Simulation summary

1. tetragonal AuMg₂Rh (110) (P4/mmm), d_slab = 9.1 Å: r2SCAN meta-GGA DOS near EF (about ±0.2 eV) 0.377 states/eV per atom
2. Sr2GeO4 (Fddd): HSE06 hybrid DFT cell volume per atom 16.1 Å³ per atom
3. Ni7Cu2 (P-31m): EAM (force field) cell volume per atom 11.2 Å³ per atom
4. cubic CoGaNiTi (F4̄3m), substitutional W on the Ti site, substituted fraction x = 1/8: r2SCAN meta-GGA (remark: doubtful: two programs disagree under PBEsol) net magnetic moment of the simulation cell (spin only) 16.88 Bohr magnetons
5. monoclinic CdHg₃SSeTe₂ (Pm): HSE06 hybrid DFT (remark: doubtful: it includes the strain energy of another functional's geometry) energy relative to the composition-weighted average of Hg₃CdSe₂Te₂ and Hg₃CdS₂Te₂ in their R3m forms -0.401 meV per atom
6. CoNiAgSb4 (C2/m): MACE-MPA-0 (machine-learned potential) E_f -0.05 eV atom⁻¹
7. tetragonal Mg₄Rh₅Zn (P4/mmm), neutral Zn vacancy, relative to the pure elements, supercell of 40 atoms: HSE06 hybrid DFT (remark: doubtful: it includes the strain energy of another functional's geometry) defect formation enthalpy ΔHf 3.45 eV
8. beta-disodium disulfide: PBEsol+D3 cell volume per atom 20.8 Å³ per atom; vs experimental value: NaS (R-3m): volume = 26.23 Å³/atom (diffraction)